{"formula": "V3W6Cr2", "sg": "C2/m", "xc": "DFT (r2SCAN)", "D(E) averaged from about 0.4 eV below to about 0.4 eV above EF [states/eV per atom]": 0.519}
{"formula": "Y6C2NTe3 (010)", "sg": "C2/m", "case": "16.9 Å thick", "xc": "DFT (r2SCAN)", "work function Φ [eV]": 3.11}
{"formula": "Sr2CaGa2Ge2 (010)", "sg": "Immm", "case": "4.6 Å thick", "xc": "hybrid DFT (HSE06)", "remark": "doubtful: it includes the strain energy of another functional's geometry", "surface formation energy [J m-2]": 0.80}
{"formula": "H3GaNF3", "sg": "Aem2", "xc": "DFT (r2SCAN)", "a [Å]": 5.454, "b lattice parameter [Å]": 5.453, "length of lattice vector c [Å]": 9.627, "density [g/cm3]": 3.335, "mean nearest-neighbor separation [Å]": 1.460, "average distance d_avg from Ga to the 6 nearest atoms [Å]": 1.929, "experiment": "a = 5.446, b = 5.446, c = 9.866 Å (diffraction, on the paper's own axes)"}